Simulation summary

lanthanum tungsten osmium boride (LaWOs3B4) (Pc, No. 7)
functional: DFT-PBE
formation enthalpy: -0.34 eV/atom

potassium vanadium bromide (KVBr3) (P6_3/mmc, No. 194)
functional: r²SCAN+rVV10
density ρ: 3.85 g/cm^3
energy relative to competing phases: 8 meV atom⁻¹
E_coh: 3.62 eV/atom

lanthanum oxide (La2O3) (R-3c, No. 167)
functional: r²SCANh
volume: 17.6 Å3/atom
expt.: La2O3 (Ia-3): volume = 18.62 Å³/atom (diffraction)

iron thorium sulfide (FeTh2S5) (C2/c, No. 15)
functional: r²SCAN+rVV10
calculated minimum direct band gap: 0.95 eV